Computed values

1. BeCa₂O₃ (Imm2, orthorhombic): HSE06 calculated lowest direct bandgap 4.350 eV
2. Ga4AlPAs4 (R3m), -1.5% biaxial strain in the (0001) plane: HSE06 calculated lowest direct bandgap 1.711 eV, strain energy per atom 5.741 meV atom⁻¹, direction-averaged in-plane stress σ_ip (positive for tension) -2.800 GPa
3. InGa₆P₇ (R3m, rhombohedral), -1% equibiaxial strain in (0001): AK13 calculated lowest direct bandgap 2.173 eV
4. ZnSiAs₂ (Pna2₁, orthorhombic): HSE06 calculated lowest direct bandgap 1.898 eV; vs experiment: ZnSiAs2 (I-42d): smallest direct gap 2.13 eV (300 K, A transition, electroreflectance)
5. BeZnSe₂ (Pmc2₁, orthorhombic): HSE06 calculated lowest direct bandgap 3.415 eV
6. ordered Mg₀.₂₅Zn₀.₇₅S (P-4m2, tetragonal): GLLB-SC calculated lowest direct bandgap 4.085 eV; vs experiment: Mg0.25Zn0.75S (alloy, P63mc): band gap 3.95 eV (film, 300 K, optical transmission)
7. HfZrSn2Se8 (I-4m2), on the lattice of HfZrSn2S8: rev-vdW-DF2 calculated lowest direct bandgap 0.706 eV
8. BiSbTe₃ (P2/m, monoclinic), 1.5 GPa: rVV10 (remark: doubtful: the gap is so narrow that the bands may be crossed or inverted) calculated lowest direct bandgap 0.045 eV
9. K₅H₃F₂ (C2/m, monoclinic): HSE06 calculated lowest direct bandgap 5.215 eV
10. SrO₂ (Immm, orthorhombic), +2% [100] uniaxial strain: LDA calculated lowest direct bandgap 2.168 eV
11. CdZnIn₄O₈ (R3m, rhombohedral), +0.8% equibiaxial strain in (0001): PBEsol calculated lowest direct bandgap 0.361 eV
12. Ca₂ThS₄ (Cmmm, orthorhombic), -4.5% [001] uniaxial strain: MS-PBEl calculated lowest direct bandgap 2.992 eV
13. CdZnSeTe (R3m, rhombohedral): PBE0 calculated lowest direct bandgap 1.471 eV
14. Sn₂Ge₂Se₃Te (Pm, monoclinic): HSE06 calculated lowest direct bandgap 0.988 eV
15. Li₃PS₄ (I-42m, tetragonal), same cell size and shape as Li₃PSe₄: r2SCAN calculated lowest direct bandgap 3.180 eV
16. antifluorite K₂S, +3% [111] uniaxial strain, lateral dimensions fixed: LDA calculated lowest direct bandgap 2.279 eV